Ca2HfO4 (Pbam) was studied in HSE, where its formation energy equals -3.33 eV per atom.
BaSnTeO6 (P312, no. 149) was studied in r²SCAN, where its energy of a vacancy of O in a face equals 2.57 eV.
SrPbCdO4 (P2/m, no. 10) was studied in the study of doping limits (r2SCAN, against HSE06's band edges), where its n-type doping limit below the conduction-band bottom equals -0.60 eV and its p-type doping limit above the valence-band top equals 1.45 eV.
Within r2SCAN+rVV10, the Pd(i) defect in CuGeAsTe (R3m, no. 160) is found to have a binding energy of one added Pd atom of -0.30 eV, a volume that one added Pd atom takes up of 11.1 Å³ and a change of the cell's net moment with one Pd atom added of 0.00 μB.
monoclinic W18O49 was studied in r2SCAN+U+rVV10, where its formation energy equals -2.16 eV per atom. Experimentally, it has a formation enthalpy of -13800 kJ/mol (monoclinic).
Ag2CdGeSe3S (Cm, no. 8) was studied in HSE06+D3, where its volume equals 24.5 Å³ per atom.
the KCu2Ga3 (1 0 0) surface (Cmcm, no. 63) was studied in RPBE (remark: relaxed again to a volume 9% larger than its try's), where its adsorption energy of N by RPBE equals 0.38 eV.
the Mo2Te3Se (0001) surface (P6_3/mmc, no. 194) (slab: large) was studied in the study of adsorption in HSE06+D4 (starting from r2SCAN+rVV10's structures), where its adsorption energy of CO by HSE06+D4 equals -0.13 eV.
Within BEEF-vdW, on RPBE's structures, the PrCuGa2 (1 3 1) surface (Cmcm, no. 63) (slab: large) is found to have an adsorption energy of H by BEEF-vdW of -0.31 eV, an adsorption energy of S by BEEF-vdW of -2.25 eV and an adsorption energy of H less that of S by BEEF-vdW of 1.93 eV.
paramontroseite VO2 was studied in r²SCAN, where its bulk modulus equals 88 GPa. In the lab, VO2 (monoclinic M1, P21/c) shows a bulk modulus of 194 GPa (single crystal, 300 K, single-crystal XRD equation of state).
U3Fe2Si7 (Cmmm) was studied in r²SCAN, where its formation energy equals -0.43 eV per atom.
the zinc-blende InAs (1 1 0) surface was studied in HSE06, as a correction to r2SCAN+rVV10, where its ionisation energy by HSE06 equals 5.20 eV and its electron affinity by HSE06 equals 4.77 eV. When it is measured, the ionisation energy is 5.42 eV ((110) face) and the electron affinity is 4.9 eV (single crystal, (110) face, photoelectric threshold minus gap).
Within r2SCAN+rVV10, OsZn16Sn15Sb16P16 (P1, no. 1) is found to have a bulk modulus of 62 GPa.
Within r2SCAN+rVV10, Ag8Cd4CoSn3Se12S4 (Cm, no. 8) is found to have a formation energy of -0.34 eV per atom.
the Gd2Si2O7 (1 0 -1) surface (P2_1/c, no. 14) was studied in r²SCAN, where its ionization potential equals 7.22 eV.
The (114) surface of MgSb2 (Immm) was studied in r2SCAN+rVV10, where its work function equals 4.36 eV.
Within DD-r2SCANH with spin-orbit coupling, Ba2GeS4 (P21/m) is found to have an excess of the least direct gap over the band gap by DD-r2SCANH of 0.00 eV.
Within r²SCAN, Ti4GaN2 (P6_3/mmc, no. 194) is found to have a mean surface energy of the equilibrium shape of 2.155 J/m², an elongation of the equilibrium shape of 1.35, a sphericity of the equilibrium shape of 0.90 and a formation energy of a 5 nm particle of -1.141 eV per atom.
The (221) surface of Zr3Ge2 (P4/mbm) was studied in r²SCAN, where its surface energy equals 1.85 J/m².
Within r²SCAN, the (01-1) surface of BaLa17Sc6O36 (P1) is found to have a surface energy of 1.03 J/m².
Within HSE, PbGa2O5 (Cmcm, no. 63) is found to have a calculated band gap of 2.19 eV.
Within r2SCAN+rVV10, SnBr2F2 (C2/c) is found to have a net magnetic moment of 0.00 μB per atom.
Mg2GeO4 (Imma, no. 74) was studied in r2SCAN+rVV10, where its bulk modulus equals 164 GPa. Experimentally, Mg2GeO4 (phase not stated) has a bulk modulus of 179 GPa.
the W6Fe7 μ phase (0001) surface was studied in RPBE, where its adsorption energy of H by RPBE equals -0.774 eV.